First-principles data

## Al₅Ti₃ (Pmmm)
HSE06 hybrid DFT results
mean atomic volume: 15.8 Å³/atom

## Cu₂Ti₃ (I4/mmm), under 2 GPa
optPBE-vdW results
mean atomic volume: 14.8 Å³/atom

## ordered Zr₀.₅Ti₀.₅Si (Pmc2₁)
DFT-LDA results
mean atomic volume: 15.7 Å³/atom

## La2Lu3ZrGa4 (C222)
HSE06 hybrid DFT results
mean atomic volume: 25.9 Å³/atom

## Sn₂HgBeAs₄ (I4̄2m)
ωB97X results
mean atomic volume: 25.0 Å³/atom

## L12 Pd₃Pt
DFT-LDA results
mean atomic volume: 14.3 Å³/atom

## L10 AuCu (P4/mmm), +2% uniaxial strain along [100]
EAM (force field) results
mean atomic volume: 14.2 Å³/atom
observed: unstrained AuCu (P4/mmm): volume = 14.39 Å³/atom (diffraction)

## ordered K₁.₅Na₀.₅Te₂O₅ (Pm)
DFT (PBEsol) results
mean atomic volume: 21.0 Å³/atom

## B19 PtTi (Pmma)
r2SCAN meta-GGA results
mean atomic volume: 15.4 Å³/atom
observed: PtTi (Pm-3m): volume = 16.26 Å³/atom (diffraction)

## MgHg4SSe4 (R3m)
vdW-DF2 results
mean atomic volume: 31.9 Å³/atom

## LiRbCsSb (P2₁/m)
r²SCAN+D3(BJ)-ATM results
mean atomic volume: 40.4 Å³/atom

## Nb₂TaSb₃ (Imm2), under 6 GPa
HSEsol results
mean atomic volume: 19.6 Å³/atom

## ordered Mg₀.₂₅Cd₀.₅Zn₀.₂₅Se (Cm)
PBEsol+U results
mean atomic volume: 26.1 Å³/atom

## GaY₃Se₂ (Immm), under biaxial strain of -2% in the (001) plane
HSE03 results
mean atomic volume: 23.9 Å³/atom

## C₂BiO₃ (C2/m)
r²SCAN+D3(BJ) results
mean atomic volume: 13.7 Å³/atom

## AlB2-type WB2 (P6/mmm)
OFR2 results
mean atomic volume: 8.8 Å³/atom
observed: volume = 8.03 Å³/atom (diffraction)